DFT results

Formula, Symmetry, Case, Method, Remark, Top optical phonon [cm⁻¹], experiment
MgSiO3 post-perovskite, -, applied [010]–[100] shear of +2.25%, PBEsol, without LO-TO splitting, 804, "unstrained MgSiO3 (R-3): highest zone-centre phonon 802 cm⁻¹ (powder, 293 K, Raman spectroscopy)"
TiRuFeGe, F-43m, "under uniaxial strain of +3% in the [001] direction, other dimensions fixed", PBEsol, without LO-TO splitting, 262, -
Ba2MgAgAu4Zn4, C2/m, -, PBEsol, without LO-TO splitting, 232, -
ZrHfZn4, F-43m, on the lattice of ZrTiZn4, HSE06, without LO-TO splitting, 290, -